DFT results

crystal  space group  case  expt.  method  remark  result
SSeSn3  Cmcm, #63  -  -  DFT-PBEsol  -  computed bandgap 0.00 eV
Al2CoPt  Pmc2_1, #26  -  -  optB88-vdW  -  DOS near EF (about ±0.2 eV) 0.617 states/eV per atom
MgNi4Zr  F-43m, #216  -  -  DFT-r2SCAN  -  electron-phonon coupling constant λ 0.133; electron MFP at 300 K 9.327 nm
F5K2P  I4mm, #107  -  -  DD-RSH-CAM  -  computed Eg^dir 9.695 eV
Cs2Be2Br3Cl3  P1  -  -  RS-DDH  -  computed bandgap 8.02 eV
vanadium pentasulfide  P2_1/m, #11  biaxially strained by +0.5% in the (001) plane  unstrained V2S5 (phase not stated): density 3 g/cm³ (specific gravity)  r²SCAN+D3(BJ)  -  lattice parameter along the a axis 7.555 angstrom; cell length b 4.486 angstrom; cell length c 8.347 angstrom; density ρ 3.080 g/cc; mean nearest-neighbor separation 2.151 angstrom; minimum distance from V to its nearest neighbors 2.025 angstrom
BiF6K2  P-3m1, #164  -  -  SevenNet-0 (machine-learned potential)  -  elastic stiffness c44 7.10 GPa; ω_max(Γ) of the simulation cell 449.4 cm^-1; Poisson's ratio (Voigt–Reuss–Hill average) 0.299; aggregate compressional wave velocity VP 2.800 km s⁻¹; polycrystalline transverse sound velocity 1.500 km s⁻¹; Debye temperature ΘD from the average sound velocity 191.1 K
ordered Sc0.25Ga0.25Al0.5N  R3m, #160  biaxially strained by +2.25% in the (0001) plane  -  DFT-r2SCAN  -  V/N 12.1 A^3/atom
HfVN2  Pmmn  -  -  DFT-r2SCAN  not the ground state; doubtful  V/N 10.3 A^3/atom
rutile (titanium dioxide)  -  shear strain of +3.6% between the [110] and [001] directions  -  PET-MAD-S 1.6+D3(BJ) (machine-learned potential)  -  elastic strain energy 5.054 meV/atom; shearing stress 4.398 GPa
BrCl5Cs2Ge  I4mm, #107  uniaxially strained by +0.8% along [110]  -  HISS  -  V/N 32.1 A^3/atom
alpha-titanium  P6_3/mmc, #194  -  volume 17.66 Å³/atom (diffraction)  DFT-HSE06  -  V/N 17.2 A^3/atom
hexagonal lithium iodate  -  -  volume 13.44 Å³/atom (diffraction)  PET-OMat-S (machine-learned potential)  -  V/N 13.9 A^3/atom
scandium niobate  C2/m, #12  -  -  MACE-MPA-0 (machine-learned potential)  -  E_form -3.19 eV/atom
Cd4ZnTe5  I-4m2  -  -  DFT-PBEsol  -  V/N 32.9 A^3/atom
Na2OTeZn  P4/mmm, #123  -  -  DFT-r2SCAN  -  density ρ 4.714 g/cc; mean nearest-neighbor separation 2.365 angstrom; lattice parameter along the a axis 4.757 angstrom; cell length c 3.970 angstrom; average distance from the Zn site to its 2 nearest neighbors 1.985 angstrom
AlCsH2  Cmcm, #63  -  -  WC  -  electron band mass 0.29 mₑ
LiOTl  R-3m, #166  -  -  vdW-DF3-opt1  -  V/N 15.2 A^3/atom
Co4GeIn3  Pmmm, #47  -  -  r²SCAN+rVV10  -  DOS near EF (about ±0.4 eV) 0.544 states/eV per atom; spin polarization near the Fermi level -24.90 %; max. atomic spin moment ms 1.042 μB
Ga2O6Sr3  I4/mmm, #139  -  -  PET-MAD-S 1.6+D3(BJ) (machine-learned potential)  -  V/N 13.5 A^3/atom
Ti2Ag  I4/mmm  +1% uniaxial strain along [100]  -  DFT-HSE06  -  lowest optical-branch frequency at the BZ center (negative for an imaginary mode) 131.1 cm^-1
AgAlCaLa  P4mm, #99  -  -  DFT-PBEsol  -  elastic stiffness c44 31.99 GPa; directionally averaged bare plasma frequency 2.740 eV; unscreened plasma energy in the basal plane 3.092 eV; c-axis Drude plasma frequency 1.845 eV; ρ × λ (directional average) 24.56 10⁻¹⁶ Ω m²; basal-plane resistivity scaling figure of merit (ρ0λ) 19.29 10⁻¹⁶ Ω m²
ordered In0.4Ga0.2Al0.4Sb  Imm2, #44  -  -  DFT-PBEsol  -  mh* (harmonic average over directions) 0.064 mₑ; Hill shear modulus 25.76 GPa; polycrystalline Young's modulus (Hill) 65.69 GPa; Poisson's ratio (Voigt–Reuss–Hill average) 0.275; hardness (Vickers, empirical estimate) 3.890 GPa
FeRbS2  C2/c, #15  constrained to the RbFeSe2 lattice  -  DFT-HSE06  -  mean nearest-neighbor separation 2.631 angstrom; average distance from the S site to its 2 nearest neighbors 2.278 angstrom
BaHf2O6Pb  Imm2, #44  -  -  DFT-HSE06  -  lattice parameter along the a axis 5.876 angstrom; cell length b 8.300 angstrom; cell length c 5.935 angstrom; density ρ 9.150 g/cc; mean nearest-neighbor separation 2.161 angstrom
ordered K0.5Li0.5GaS2  I-4, #82  -  -  PET-OMAD-S (machine-learned potential)  -  elastic stiffness c44 16.91 GPa; Poisson's ratio (Voigt–Reuss–Hill average) 0.329; aggregate compressional wave velocity VP 4.024 km s⁻¹; polycrystalline transverse sound velocity 2.031 km s⁻¹; Debye temperature ΘD from the average sound velocity 240.2 K
Mg2ScSn  P4/mmm, #123  -  -  SG4  without LO-TO splitting  highest phonon wavenumber at q = 0 (without LO–TO splitting) 272 cm^-1
In2O6ScY  P1, #1  constrained to the La2YScO6 lattice  -  DFT-PBEsol  -  mean nearest-neighbor separation 2.207 angstrom; average distance from the In site to its 6 nearest neighbors 2.331 angstrom
In2GaN2As  P3m1  -  -  DFT-HSE06  -  V/N 17.7 A^3/atom
Cu2Se2SiTe2Zn  Fmm2, #42  -  -  DFT-HSE06  -  V/N 24.1 A^3/atom
Pt6AuMn  Fm-3m  -  -  DFT-PBEsol  not the ground state  B0 247 GPa
Li2S2SiTe2Zn  C2, #5  -  -  B3LYP  -  Debye temperature ΘD from the average sound velocity 269.2 K